Calculated properties

1. Si3Ge2Sn (Imm2), -1% biaxial strain in the (001) plane: PBE calculated band gap 0.21 eV
2. TaNbO5 (I4mm, no. 107): PBE0@PBE calculated band gap 3.81 eV
3. BAs (F-43m, no. 216), with the lattice vectors of BP: GW (G0W0 from PBE) calculated band gap 1.61 eV [experiment: unstrained BAs (cubic (zinc blende), F-43m): band gap 1.82 eV (single crystal, 300 K, UV-visible absorption)]
4. CuTaS3 (Pnma, no. 62): HSE06 calculated band gap 1.06 eV [experiment: optical gap 1.0 eV (roughly, at an unstated temperature, by diffuse reflectance, on a powder)]
5. Hf3SnO8 (Amm2, no. 38): HSE06@PBE calculated band gap 4.39 eV
6. SrMg2N2 (P4mm, no. 99), uniaxial [100] strain of -0.5%: GW (G0W0 from PBE) calculated band gap 1.91 eV
7. ordered PbS0.5Se0.5 (Pmm2, no. 25): PBE calculated band gap 0.48 eV [experiment: PbS0.5Se0.5 (alloy, Fm-3m): band gap 0.33 eV (300 K)]
8. TiMoRh3Co3 (P-4m2, no. 115): revTPSS calculated band gap 0.00 eV
9. PtZnSi (F-43m, no. 216): AM05 calculated band gap 0.00 eV
10. SnO2, sheet: HSE06 calculated band gap 4.46 eV
11. ordered Ge0.875Si0.125C (P3m1, no. 156), +1.6% isotropic strain within the (0001) plane: LDA calculated band gap 0.00 eV
12. ordered WSe1.5Te0.5 (P3m1, no. 156): r2SCAN calculated band gap 0.94 eV
13. O3-NaRhO2, +1.5% isotropic strain within the (0001) plane: PBE calculated band gap 1.14 eV [experiment: unstrained NaRhO2 (R-3m): band gap 1.8 eV (298 K, UV-vis diffuse reflectance)]
14. ordered Ge0.75Sn0.25 (P-4m2, no. 115), +2.4% [110] uniaxial strain, lateral dimensions fixed: LDA calculated band gap 0.00 eV
15. MgScYO4 (Aem2, no. 39): r2SCAN calculated band gap 4.16 eV
16. LiNbO3 (C2/m, no. 12): HSE06@PBE calculated band gap 5.61 eV [experiment: LiNbO3 (R3c): optical gap 3.72 eV (single crystal, nominally pure, congruent composition (Li-deficient), optical transmission edge)]
17. Ba2ZrTiO6 (Fm-3m): r2SCAN calculated band gap 2.78 eV [experiment: Ba2ZrTiO6 (alloy, Pm-3m): band gap 3.3 eV (diffuse reflectance)]
18. CaV2O6 (C2/m, no. 12), uniaxial [001] strain of +1%: PBEsol calculated band gap 2.81 eV
19. β-tridymite SiO2 (P63/mmc): HSEsol calculated band gap 7.16 eV [experiment: SiO2 (amorphous, fused silica): band gap 9.0 eV (298 K)]
20. ordered CoGe0.5Si0.5 (P21, no. 4), +3% shear deformation between [001] and [010]: PBE calculated band gap 0.00 eV
21. ordered WSe1.75Te0.25 (P3m1, no. 156): HSE06@PBE calculated band gap 1.10 eV
22. YInF6 (P4/mmm): GW (G0W0 from PBEsol) calculated band gap 8.31 eV
23. CsRbZrF6 (P3m1): PBE0 calculated band gap 10.03 eV
24. YGa2AlN4 (Pm, no. 6), +1.6% isotropic strain within the (001) plane: HSE06@PBE calculated band gap 2.47 eV
25. Cs2FeCdSi6N6 (Fm-3m, no. 225): PBEsol calculated band gap 1.73 eV
26. WTi3O8 (C2/m, no. 12), +2% isotropic strain within the (001) plane: HSE06 calculated band gap 0.00 eV
27. PbTiO3 (I4/mcm): PBEsol calculated band gap 1.49 eV
28. AsTaBr8 (P2/m, no. 10): PBE+D3(BJ) calculated band gap 0.43 eV
29. rock-salt CsF (Fm-3m), at 2 GPa: LDA calculated band gap 5.66 eV [experiment: CsF (rocksalt, Fm-3m) at ambient pressure: band gap 9.9 eV]
30. InScZnO4 (R3m, no. 160), -1.6% isotropic strain within the (11-20) plane: PBEsol calculated band gap 1.79 eV
31. hexagonal La2O3, +1% isotropic strain within the (0001) plane: HSE06 calculated band gap 5.16 eV [experiment: unstrained La2O3 (P-3m1): band gap 5.4 eV (single crystal, optical absorption edge)]
32. epsilon-Au3In: PBE+D3 calculated band gap 0.00 eV